Calculated properties

Q: What does r²SCAN give for the (110) surface of Ti$_4$AgAl$_5$ intermetallic (P4/mmm) (6.0 Å thick layer)?
A: The density of states within about 0.2 eV of the Fermi level is 1.010 states/eV per atom.

Task: estimate the r²SCAN result for the (110) surface of Ti3Ta2Ru4Co (P4mm) (6.4 Å film).
Answer: density of states within about 0.2 eV of the Fermi level 0.742 states/eV per atom

Task: estimate the MACE-MPA-0 (machine-learned potential) result for the scandium copper sulfide ScCuS$_2$ (P3m1).
Answer: shear modulus (Hill average) 36.33 GPa, Young's modulus (Hill average) 95.38 GPa, elastic constant C11 142.4 GPa, elastic constant C12 61.72 GPa, elastic constant C13 52.02 GPa and elastic constant C33 147.0 GPa

Task: estimate the HSE06 result for Mo$_4$Rh$_8$CoNi$_3$ intermetallic (Cm) (remark: doubtful: it includes the strain energy of another functional's geometry).
Answer: energy of mixing from MoRh2Co and MoRh2Ni in the Amm2 structure -23.74 meV/atom

Q: What does rev-vdW-DF2 give for neutral antisite Zr on the Y sublattice in yttrium zirconium nitride YZrN$_2$ (P4/mmm) (32-atom supercell, referenced to the pure elements) (remark: doubtful: it includes the strain energy of another functional's geometry)?
A: The defect formation energy is -0.17 eV.

Q: What does r²SCAN give for Sb substituting for Ga in SC16 GaAs (Pa-3) (1 in 32)?
A: The substitution energy is 1.35 eV.

Q: What does r²SCAN give for the (110) surface of Nb$_4$Mo$_3$Cr intermetallic (P4/mmm) (4.5 Å thick layer)?
A: The net moment is 0.46 μB/atom.

Q: What does HISS give for GdNbO4 (I41/a)?
A: The calculated band gap is 6.28 eV.
In experiments on GdNbO4 (monoclinic fergusonite, C2/c), the band gap is 4.93 eV (powder, UV-vis diffuse reflectance).

Q: What does PBEsol+DMFT give for a Pb atom occupying a Sr lattice site in infinite-layer SrCuO$_2$ (1 out of 8)?
A: The largest lasting moment of a d shell in the paramagnet is 0.154 μB and the largest instantaneous moment of a d shell is 0.753 μB.

Q: What does MACE-MPA-0 (machine-learned potential) give for a neutral Zn-site vacancy in strontium ruthenium zinc oxide Sr$_2$RuZnO$_6$ (I4/m) (40-atom supercell, referenced to the pure elements)?
A: The defect formation energy is 3.66 eV.

Q: What does HSE06 give for Nb2VMo (Fm-3m)?
A: The density of states within about 0.4 eV of the Fermi level is 1.025 states/eV per atom.

Q: What does PET-OMat-S (machine-learned potential) give for Rh$_3$NiZn$_4$ intermetallic (P4/mmm)?
A: The energy of formation is -0.35 eV/atom.

Task: estimate the MVS result for anticotunnite dilithium oxide.
Answer: calculated widest gap near the Fermi level 7.326 eV and calculated gap between filled and empty levels 7.326 eV
Experimentally, Li2O (Fm-3m) has a band gap of 8.0 eV.

Task: estimate the PET-OMat-S+D3(BJ) (machine-learned potential) result for Ag$_3$TaSSe$_3$ (R3m).
Answer: volume 27.9 Å³/atom

Q: What does PBEsol+DMFT give for V$_3$SbRh$_{12}$ (Im$\bar{3}$m)?
A: The largest lasting moment of a d shell in the paramagnet is 0.177 μB, the largest instantaneous moment of a d shell is 1.857 μB and the mass enhancement of the quasiparticles is 1.189.

Q: What does r²SCAN give for H substituting for O (site 1 of 3) in Bi2SO6 (C2/c) (2.78% H)?
A: The lattice constant a is 14.39 Å, the lattice constant b is 4.229 Å, the lattice constant c is 8.168 Å, the mean distance from the doped site to its nearest neighbour is 1.357 Å and the change in volume per atom is 1.166 %.

Task: estimate the r²SCAN result for InAl$_3$AsP$_3$ (Pmm2).
Answer: transverse speed of sound in a polycrystal 3.662 km/s and elastic Debye temperature 431.1 K

Q: What does evGW0@PBEsol give for a Hg atom occupying a Zn lattice site (site 1 of 2) in magnesium cadmium zinc oxide Mg$_2$CdZn$_2$O$_5$ (Imm2) (1 out of 10)?
A: The calculated widest gap near the Fermi level is 1.896 eV and the calculated gap between filled and empty levels is 1.896 eV.

Task: estimate the HSE12 result for a C atom occupying an O lattice site (4-fold site) in güggenite (MgCu$_2$O$_3$) (1 out of 24).
Answer: density of states within about 0.4 eV of the Fermi level 0.151 states/eV per atom

Task: estimate the TM result for a Si atom occupying a Zn lattice site in ilmenite-type zinc metagermanate (1 out of 8) (remark: doubtful: it includes the strain energy of another functional's geometry).
Answer: substitution energy 2.11 eV

Task: estimate the PBEsol result for the (100) surface of CoPt$_2$Cu$_4$ intermetallic (Immm) (4.0 Å thick layer).
Answer: net moment 0.35 μB/atom

Q: What does PBEsol give for the (100) surface of thallium indium bromide Tl$_4$InBr$_5$ (I4/m) (20.7 Å thick layer)?
A: The electron affinity is 3.29 eV.

Q: What does HSE06 give for wolframite-type MgWO4 (P2/c)?
A: The volume is 10.9 Å³/atom.
Experiment gives it a volume of 11.00 Å³/atom (diffraction).

Q: What does PBEsol give for RbMgSb (P4/nmm) (remark: doubtful)?
A: The static permittivity is 12.4.

Task: estimate the r²SCAN+rVV10 result for the zirconium nickel germanide ZrNi$_2$Ge$_3$ (I4/mmm).
Answer: density of states within about 0.4 eV of the Fermi level 0.382 states/eV per atom

Task: estimate the vdW-DF2 result for YZr$_5$Ti$_6$Ir$_6$ intermetallic (P$\bar{1}$) (dopants close together).
Answer: density of states within about 0.4 eV of the Fermi level 0.846 states/eV per atom

Task: estimate the r²SCAN result for a Pt atom occupying an Ag lattice site in AISe (R$\bar{3}$m) (1 out of 7).
Answer: substitution energy 1.01 eV

Task: estimate the r²SCAN result for the LaYAsSb (11$\bar{2}$0) surface (R3m) (6.5 Å thick layer) (remark: doubtful: the gap is so narrow that the bands may be crossed or inverted).
Answer: calculated band gap 0.13 eV

Q: What does HSE06 give for Te substituting for As (site 4 of 4) in Ga5Al2As4Sb3 (Cm) (1 in 12)?
A: The calculated gap between filled and empty levels is 0.000 eV.

Q: What does PBEsol give for a (001)-oriented film of SrPd$_4$Bi$_2$ intermetallic (around 11 Å in thickness, indices relative to the ordered structure's axes, outermost Bi exchanged for Sb)?
A: The density of states within about 0.2 eV of the Fermi level is 0.632 states/eV per atom.

Task: estimate the PET-OMAD-S (machine-learned potential) result for a neutral C-site vacancy (site 1 of 2) in hafnium titanium aluminum carbide Hf$_4$Ti$_2$Al$_3$C$_3$ (C2/c) (24-atom supercell, referenced to the pure elements).
Answer: defect formation energy 2.93 eV

Q: What does r²SCAN+SOC give for the (110) surface of Ta4WMo (P4/mmm) (9.1 Å film)?
A: The calculated band gap is 0.00 eV.